Calculated properties

[PBEsol] VS (vanadium monosulfide) (space group #62), -0.5% biaxial strain in the (001) plane (remark: without LO-TO splitting): highest optical phonon frequency at Γ = 415 cm-1
[PBEsol] ordered Sr0.5Ca0.5O (space group #123), at 8 GPa (remark: without LO-TO splitting): highest optical phonon frequency at Γ = 412 cm-1
[r2SCAN] RhRu (space group Pm-3m), on the lattice of RhAl (remark: without LO-TO splitting): highest optical phonon frequency at Γ = 195 cm-1
[PET-OMAD-S (machine-learned potential)] MgO (magnesium oxide) (space group #160) (remark: without LO-TO splitting): highest optical phonon frequency at Γ = 599 cm-1 [experiment: MgO (rocksalt, Fm-3m): highest zone-centre phonon 401 cm⁻¹ (powder, IR absorption)]